DFT results

Calculations on Co₃V [#194] (-1.5% biaxial strain parallel to (0001)) with HISS (remark: doubtful: the average over energy may be far from the value at the Fermi level itself, and can even change the other way) yield a density of states within about 0.4 eV of the Fermi level of 0.279 states/eV per atom.

With PBEsol, we obtain for ZrCdN₂ [#141] ([001] axis strained uniaxially by +1%) a calculated smallest direct gap of 1.579 eV.

With r2SCAN, we obtain for GaNi₂Eu [#194] (remark: without LO-TO splitting) a highest zone-center phonon of 265 cm-1.

Calculations on MgHfF6 [P-31c] with r2SCAN yield a volume of 13 Å³/atom.

With PBEsol, we obtain for AuNa₅Cl₄ [#12] (remark: doubtful) an electron effective mass of 0.55 m_e.

Calculations on MgIn₂O₄ (magnesium indate) [#64] with HSE06 yield a calculated band gap of 2.3 eV.

Calculations on Sn₃Se₂Te [#164] (starting from the P-3m1 structure) with r2SCAN+rVV10 yield a formation energy of -0.4 eV/atom.

Calculations on GaIn₃As₄ [#139] (+1.6% biaxial strain parallel to (001)) with vdW-DF-C09 yield a density of states within about 0.2 eV of the Fermi level of 0.577 states/eV per atom.

With r2SCAN, we obtain for Hg₂RbCsSbP [#164] a formation energy of -0.4 eV/atom.

Calculations on Cr₃C₂ (trichromium dicarbide) [#62] (under 1.5 GPa) with PBEsol yield a volume of 8 Å³/atom. When Cr3C2 (Pnma) at ambient pressure is measured, the volume is 8.98 Å³/atom (diffraction).

Calculations on AlAu₃ [#139] with r2SCAN-L yield a formation energy of -0.1 eV/atom.

With PBEsol, we obtain for AgTa₂O₆ [#2] a density of 7.916 g/cm³, a mean distance to the nearest neighbour of 1.904 Å, a lattice constant a of 3.856 Å, a lattice constant b of 5.287 Å, a lattice constant c of 6.670 Å and a mean distance from the Ta site to its 5 nearest neighbours of 1.971 Å.

With HSE12s, we obtain for MgZnNa4Si2Se8 [Amm2] (at 1 GPa) a calculated band gap of 2.3 eV.

With vdW-DF2, we obtain for Br (elemental bromine) [#139] a density of states within about 0.2 eV of the Fermi level of 0.559 states/eV per atom and a mean Fermi velocity of 10.18 10⁵ m/s.

With r2SCAN, we obtain for TiAu₂K₂Se₄ [#21] a formation energy of -1.0 eV/atom.

With r2SCAN+D3(BJ), we obtain for MoWSSe₃ [#6] (+1.6% [010] uniaxial strain, lateral dimensions fixed) a mean distance to the nearest neighbour of 2.467 Å, a shortest distance from Mo to its first shell of neighbours of 2.409 Å and a longest distance from Mo to its first shell of neighbours of 2.538 Å.